Computed values

| crystal | symmetry | case | functional | volume [Å³ per atom] | observed |
|---|---|---|---|---|---|
| VTaN2 | Imm2 | - | GGA-PBE | 9.9 | - |
| rock-salt calcium monosulfide | No. 225 | uniaxially strained by +1.2% along [001] | GGA-PBEsol | 22.5 | unstrained CaS (Fm-3m): volume = 23.03 Å³/atom (diffraction) |
| D022 niobium trialuminide | No. 139 | - | GGA-PBE | 16.0 | - |
| WAs | No. 109 | - | MS2 | 15.9 | - |